compound & space group & system & theory & remark & result & observed \\
\hline
Ba4HfSn2RuO12 & R-3m & - & mBJ & - & largest atomic spin magnetic moment 1.511 μ_B & - \\
Ti2Nb2CrN5 & R-3m & R-3m order with 43% unlike pairs & HISS & - & largest atomic spin magnetic moment 2.522 μ_B & - \\
Ba$_2$VO$_3$H & Immm & external pressure of 3 GPa & r²SCAN+rVV10 & doubtful: the result may have an error that comes from the set-up or the analysis & largest atomic spin magnetic moment 1.453 μ_B & - \\
NiAg$_2$Mn$_2$O$_6$ & R3 & - & HSE06 & - & largest atomic spin magnetic moment 2.998 μ_B & - \\
ordered BaFe$_2$P$_{1.5}$Sb$_{0.5}$ & Amm2 & - & PBE & - & largest atomic spin magnetic moment 0.000 μ_B & - \\
Rb$_2$FeF$_5$ & P4/mmm & - & DD-r²SCANH & - & largest atomic spin magnetic moment 4.467 μ_B & Rb2FeF5 (Pnma): ordered moment = 3.5 μB (for Fe, 0 K, neutron diffraction) \\
double perovskite LiLa$_2$RuO$_6$ & - & - & optB88-vdW & - & largest atomic spin magnetic moment 1.790 μ_B & ordered moment = 2.2 μB (for Ru, give or take 0.2, by neutron diffraction) \\
CsScMnI$_6$ & P312 & - & HSE06 & - & largest atomic spin magnetic moment 4.516 μ_B & - \\
NiCr$_2$SnO$_6$ & R3 & -1.5% (11$\bar{2}$0) biaxial strain & PBEsol & - & largest atomic spin magnetic moment 2.782 μ_B; energy difference ΔE with respect to the unstrained lattice 4.884 meV atom⁻¹; mean biaxial stress (tension positive) -4.873 GPa & - \\
Sc$_3$CoIn$_2$ & P4/mmm & external pressure of 5 GPa & TASK & doubtful & largest atomic spin magnetic moment 1.340 μ_B & - \\
VSe & Cmcm & - & PBEsol & - & largest atomic spin magnetic moment 2.007 μ_B & - \\
SrNiF$_4$ & Cmcm & - & r2SCAN & - & largest atomic spin magnetic moment 1.779 μ_B & - \\
Mg$_2$Y$_2$MnS$_6$ & C2/m & cell parameters taken from Mg$_2$Sc$_2$MnS$_6$ & TASK & - & largest atomic spin magnetic moment 4.517 μ_B & - \\
cubic lanthanum ferrite & Pm$\bar{3}$m & - & HSE06 & - & largest atomic spin magnetic moment 4.157 μ_B & LaFeO3 (orthorhombic perovskite, Pnma): ordered moment = 3.9 μB (for Fe) \\
neptunium triiodide & P6$_3$/m & - & r2SCAN & not the ground state & largest atomic spin magnetic moment 3.995 μ_B & - \\
Ti$_8$CoPd$_3$ & P4/mmm & +1% (110) biaxial strain & PBEsol & doubtful & largest atomic spin magnetic moment 0.550 μ_B & - \\
cesium hexafluoromanganate(IV) & P$\bar{3}$m1 & +2% (0001) biaxial strain & vdW-DF-cx & - & largest atomic spin magnetic moment 2.623 μ_B & - \\
DyGaH$_4$F$_2$ & I4/mmm & - & PBEsol & - & largest atomic spin magnetic moment 4.734 μ_B & - \\
ZrVSi$_2$O$_7$ & C2 & ferromagnetic (010) sheets with alternating magnetization & PBEsol & - & largest atomic spin magnetic moment 2.481 μ_B; ΔE with respect to the FM-initialized state -6.90 meV per V atom & - \\
V$_2$MoSe$_2$Te$_4$ & P3m1 & cell parameters taken from Nb$_2$MoSe$_2$Te$_4$ & r²SCAN+rVV10 & - & largest atomic spin magnetic moment 1.195 μ_B & - \\
ZrV$_2$Te$_4$ & Cm & - & LDA & - & largest atomic spin magnetic moment 2.326 μ_B & - \\
PrAgO$_3$ & R$\bar{3}$c & - & PBEsol & doubtful: the run may have ended in a false, metastable or unconverged electronic or spin state & largest atomic spin magnetic moment 0.000 μ_B & - \\
BaCr$_2$O$_5$ & Pmmn & uniaxial strain ∥ [001]: +1.5% & r2SCAN & doubtful: the result may have an error that comes from the set-up or the analysis & largest atomic spin magnetic moment 1.595 μ_B & - \\
perovskite lutetium nickelate & Pnma & +4.5% shear deformation between [010] and [100] & HSE12 & - & largest atomic spin magnetic moment 1.130 μ_B & LuNiO3 (Pnma): ordered moment = 1.4 μB (for Ni, the larger of two Ni sites' moments, at 2 K, by neutron diffraction, on a powder) \\
MgVO$_3$ & Cmcm & -1% (010) biaxial strain & PBEsol & - & largest atomic spin magnetic moment 0.991 μ_B; median optical excitation energy 6.512 eV; energy difference ΔE with respect to the unstrained lattice 1.894 meV atom⁻¹; mean biaxial stress (tension positive) -1.993 GPa & - \\
Hf$_2$VSe$_4$Te$_2$ & C2/m & external pressure of 1.5 GPa & HSE06+D3(BJ) & - & largest atomic spin magnetic moment 1.830 μ_B & - \\
RbCrVCl$_6$ & P$\bar{3}$1m & - & PBEsol & - & largest atomic spin magnetic moment 3.203 μ_B; energy relative to the ordered P312 structure 22.75 meV atom⁻¹ & - \\
Co$_2$Ga$_2$Se$_5$ & P$\bar{3}$m1 & external pressure of 1.5 GPa & HISS & - & largest atomic spin magnetic moment 1.439 μ_B & - \\
FeS$_6$F$_2$ & P$\bar{1}$ & ferromagnetic (100) sheets with alternating magnetization & LDA & - & largest atomic spin magnetic moment 3.527 μ_B & - \\
ferric arsenate & I4$_1$/a & external pressure of 6 GPa & HSE12 & - & largest atomic spin magnetic moment 4.280 μ_B & FeAsO4 (P21/c) at ambient pressure: ordered moment = 4.01 μB (for Fe, 4.2 K, time-of-flight neutron powder diffraction) \\
BaMn2PSb & I4mm & spins alternating (100) planes & MVS & - & largest atomic spin magnetic moment 3.793 μ_B & - \\
hexagonal triuranium octoxide & - & input structure: Amm2 (No. 38) & PBEsol & - & largest atomic spin magnetic moment 0.565 μ_B; total energy with respect to the Cmmm structure -2.98 meV atom⁻¹ & - \\